{"compound": "CaSeO4", "space_group": "I41/a", "system": "F substituting for O, 1 in 16", "method": "HSE06@PBE", "calculated widest gap near the Fermi level [eV]": 3.053, "calculated gap between filled and empty levels [eV]": 1.818, "net spin moment of the cell [μB]": 1, "largest spin moment on one atom [μB]": 0.159}
{"compound": "Li2Zn2GaSb", "space_group": "Pm", "system": "neutral Ga-on-Sb antisite (next to 6 Li and 5 Zn), 36-atom cell", "method": "GGA-PBE", "mean outward shift of the defect site's first shell of neighbours [Å]": -0.148, "largest shift of a host atom [Å]": 0.579}
{"compound": "silicon dioxide", "space_group": "Cc, No. 9", "method": "GGA-PBE", "lattice constant a [Å]": 5.104, "lattice constant b [Å]": 8.773, "lattice constant c [Å]": 8.411, "density [g/cm³]": 2.120, "mean distance to the nearest neighbour [Å]": 1.620, "β of the conventional cell [°]": 91.42, "measured": "a = 18.49, b = 4.991 Å (single crystal, single-crystal X-ray diffraction, on the paper's own axes), density = 2.27 g/cm³ (tridymite (monoclinic))"}
{"compound": "Mo", "space_group": "Im-3m", "system": "(001) surface, 6.3 Å film", "method": "GGA-PBE", "surface energy [J/m2]": 3.21, "measured": "Mo (Im-3m): mean surface energy = 2.6 J/m²"}